Simulation summary

Within HSE12, Cu3PSe4 (Pmn21) is found to have a calculated widest gap in the density of states around EF of 1.725 eV and a calculated gap between the highest occupied and lowest unoccupied levels of 1.725 eV. In the lab, it shows a band gap of 1.4 eV (powder, 295 K, diffuse reflectance).
Within HSE, the point defect In_Ti (next to 9 Pd and 5 Ti) in Ti3Pd5 (P4/mmm) (16.7% In-doped) is found to have a density of states within about 0.4 eV of the Fermi energy of 0.449 states/eV per atom.
ZrZn (Pm-3m) was studied in r²SCAN, where its a equals 3.323 Å. As measured, ZrZn (Pm-3m) has a = 3.336 Å (CsCl type).
A 2D slab of NbW2S5Te (Cm) (1-layer) was studied in HSE06+D3(BJ), where its calculated VBM–CBM gap equals 0.00 eV.
The point defect Te_As (site 3 of 4) in ordered In0.25Ga0.75As (Pm) (site fraction 1/16) was studied in r²SCAN, where its a equals 6.761 Å, its b lattice parameter equals 4.110 Å, its cell length c equals 7.111 Å, its average of the 4 shortest interatomic distances from the doping site equals 2.756 Å and its ΔV_atom/V_atom equals 2.388 %.
Within r²SCAN, YScAg4 (Cmmm) is found to have an E_form of -0.30 eV/atom.
Within r²SCAN+D3(BJ), the point defect I_S in WSSe (P-6m2) (site fraction 1/8) is found to have an energy of substitution of 2.51 eV.
Within HSE, the (1 1 0) face of Sc3Cu2 (P4/mmm) (9.1 Å thick film) is found to have a density of states within about 0.2 eV of the Fermi energy of 0.749 states/eV per atom.
Within SevenNet-l3i5 (machine-learned potential), AlSiO3 (P-31m) is found to have a G_Hill of 70.61 GPa, a VRH-averaged elastic modulus E of 177.1 GPa, an elastic stiffness coefficient c11 of 328.6 GPa, an elastic stiffness coefficient c12 of 96.66 GPa, an elastic stiffness coefficient c13 of 49.38 GPa and an elastic stiffness coefficient c33 of 140.2 GPa.
Within GGA-PBEsol, the (1 0 0) face of PdNi4 (C2/m) (10.8 Å thick film) is found to have a work function Φ of 4.95 eV.
Within LDA, I substituting for Cl in Cs4HClBr2 (P2/m) (1 in 4) (remark: doubtful: it includes the strain energy of another functional's geometry) is found to have an energy of substitution of 0.92 eV.
Within r²SCAN, a neutral Ge vacancy in ZrGe2Si3N8 (Imm2) (28-atom cell, from the pure elements) is found to have a defect formation enthalpy ΔHf of 6.93 eV.
Within PBEsol+D3(BJ), the neutral point defect V_As (site 5 of 5) in Ga4Al2PAs5 (Pm) (24-atom supercell) (remark: doubtful: the moment doesn't fit the electron count, so bands are partly filled on this k-mesh) is found to have a net μ_spin per cell of 0.712 μB and a maximum spin magnetic moment on a single atom of 0.159 μB.
Within rVV10, Zr2Pt4S6AsSe5 (Cm) (dopants far apart) (remark: doubtful: the result may have an error that comes from the set-up or the analysis) is found to have a pair interaction energy (negative = attractive) of 1.331 eV.
The (11-20) surface of BaLaAu2Sn2 (P-3m1) (4.8 Å film) was studied in vdW-DF-C09, where its work function Φ equals 3.08 eV.
Within HISS, a thin film exposing the (001) face of RuNiSi (thickness ≈ 10 Å, indices referred to the ordered cell) is found to have a calculated VBM–CBM gap of 0.00 eV.
Within LDA, Y2ScGaN (P4/mmm) is found to have a density of states within about 0.4 eV of the Fermi energy of 0.448 states/eV per atom.
The neutral point defect Hf_Zr in Ca2HfZrSb4 (P2/m) (32-atom supercell, referenced to the pure elements) was studied in WC (remark: doubtful: it includes the strain energy of another functional's geometry), where its defect formation enthalpy ΔHf equals 0.33 eV.
Within sX-LDA, CoIr3Sb4P4 (P1) (remark: doubtful: it includes the strain energy of another functional's geometry) is found to have an excess enthalpy over a mechanical mixture of P21/c IrSbP and P21/c CoSbP of 15.62 meV atom⁻¹.
Within HSE, a thin film exposing the (001) face of Nb2W (approximately 10 Å thick) is found to have a density of states within about 0.2 eV of the Fermi energy of 0.834 states/eV per atom.
The (100) surface of SrScSb (P4/nmm) (4.5 Å film) was studied in MGGAC, where its ionization energy equals 3.06 eV.
Nb4N5 (I4/m) was studied in PBEsol+DMFT, where its max. long-lived d moment (PM state) equals 0.066 μB and its maximum instantaneous local moment of a d shell equals 1.551 μB.
Y3Au2Al (P4/mmm) was studied in r²SCAN, where its elastic stiffness coefficient c33 equals 115.8 GPa, its elastic stiffness coefficient c44 equals 40.24 GPa, its Poisson's ratio from the Hill-averaged bulk and shear moduli equals 0.311, its polycrystalline P-wave velocity equals 3.981 km/s, its transverse wave speed cT in a polycrystalline solid equals 2.085 km/s and its ΘD (elastic) equals 243.2 K.
Fe3S4 (C2/m) was studied in PBEsol+SOC, where its magnetic moment equals 0.47 μB per atom. As measured, Fe3S4 (Fd-3m) has a saturation moment per atom of 0.5343 μB (powder, 5 K, magnetometry).
Within HSE, the point defect Cl_O (site 1 of 6) in KNaNb2O6 (Pm) (site fraction 1/24) (remark: doubtful: it includes the strain energy of another functional's geometry) is found to have an energy of substitution of 2.62 eV.
The point defect Ba_Nb in Cu3Nb2O8 (P-1) (site fraction 1/4) was studied in r²SCAN (remark: not the ground state), where its a equals 5.560 Å, its b lattice parameter equals 5.395 Å, its cell length c equals 6.321 Å, its average of the 6 shortest interatomic distances from the doping site equals 2.662 Å and its ΔV_atom/V_atom equals 8.652 %.
The point defect Li_Zn (site 2 of 3) in Ba2Zn4In3Sn (P-4m2) (site fraction 1/16) was studied in r²SCAN, where its a equals 4.734 Å, its cell length c equals 11.45 Å, its average of the 4 shortest interatomic distances from the doping site equals 2.829 Å and its ΔV_atom/V_atom equals 0.553 %.
Within r²SCAN, Cd2AlBiO6 (R3) is found to have an a of 5.357 Å and a cell length c of 14.99 Å.
Within r²SCAN, the (110) surface of Ca2Ru3O8 (C2/m) (14.9 Å film) (remark: doubtful) is found to have a spin polarisation near the Fermi level of -67.34 %.
A neutral Ge vacancy in Zr3Nb2Ge3 (P63/mcm) (32-atom cell, from the pure elements) was studied in GGA-PBEsol, where its defect formation enthalpy ΔHf equals 4.01 eV.
Within HSE, the (1 0 0) face of FrCuO2 (Cmcm) (5.5 Å thick film) is found to have an ionization energy of 4.18 eV.
The (1 0 0) face of LaPtGa2Al (Imm2) (12.8 Å thick film) was studied in r²SCAN+SOC (remark: doubtful: it includes the strain energy of another functional's geometry), where its specific surface energy equals 1.34 J/m^2.